Simulation summary

According to DFT (PBEsol), Ga3AlO6 (R3) has a theoretical max. energy gap near E_F of 3.441 eV and a theoretical electronic gap between occupied and empty levels of 3.441 eV. Experimentally, Al0.5Ga1.5O3 (alloy, monoclinic beta, C2/m) has a band gap of 5.15 eV (film, XPS energy loss onset). According to DFT (PBE), InAg2 (R3m) has a N(E) within ~0.2 eV of E_F of 0.298 states/eV per atom and an avg. Fermi velocity v_F of 10.65 10⁵ m/s.